DFT results

PbSe [Cm, no. 8] by r2SCAN+rVV10 -> volume 29.7 Å³ per atom; vs observed: PbSe (Fm-3m): volume 28.71 Å³/atom (diffraction)
ZrS2 [Fd-3m, no. 227] by r2SCAN -> volume 23.9 Å³ per atom
MgIrPtGa [F-43m, no. 216] by r2SCAN -> volume 14.4 Å³ per atom
Y2Ag15Zn2 [R-3m, no. 166] by r2SCAN -> volume 19.0 Å³ per atom
Y3NiIr2Al3 [P-62m, no. 189] by r2SCAN -> volume 18.6 Å³ per atom
C4H4CaO6 [C2/c, no. 15] by r2SCAN+rVV10 -> volume 9.1 Å³ per atom; vs observed: volume 9.39 Å³/atom (298 K, diffraction)
VRhSi [Pnma, no. 62] by r2SCAN -> volume 13.8 Å³ per atom
LaGaI4 [C2/m] by r2SCAN+rVV10 -> volume 42.8 Å³ per atom